Computed values

formula, symmetry, system, method, calculated bandgap energy [eV], experimental value
AlIn4P5, "R3m, rhombohedral", "(10-10) biaxial strain, ε = +2.4%", DFT (PBE), 0.43, "Al0.2In0.8P (P63mc): band gap 1.8 eV (nanostructure, 300 K, broad cathodoluminescence peak assigned to the shell)"
In4Sb3N, P-43m, -, LAK, 0.00, -
Sn8Cu3Au5, "P2/m, monoclinic", -, vdW-DF2, 0.00, -
aluminum nitride, "F-43m, cubic", -, GW (G0W0@PBE), 4.72, "band gap 5.4 eV (zincblende, indirect)"
MoCsF3, "Pm-3m, cubic", with the lattice vectors of CsMnF3, DFT (PBEsol), 0.00, -
TiNa4P2O9, "Cmme, orthorhombic", uniaxial [001] strain of -1%, HSEsol, 4.51, -
AlGaIn2N4, "P3m1, trigonal", "(0001) biaxial strain, ε = -1.6%", GLLB-SC, 1.22, -
PbZnSeTe, Fmmm, at 6 GPa, revPBE, 0.00, -
Ba3SiO, "Pm-3m, cubic", -, DFT-LDA, 0.00, "Ba3SiO (orthorhombic inverse perovskite, Pnma): band gap 0.62 eV (ceramic, 300 K, diffuse reflectance)"
VMnO3, "R-3, rhombohedral", -, PBEsol+U, 0.00, -
Mn2ScLaO6, "P-3m1, trigonal", with the lattice vectors of LuScMn2O6, LAK, 0.00, -
Mo3WS8, "Pmm2, orthorhombic", P = 4.5 GPa, HSE06@PBE, 0.99, -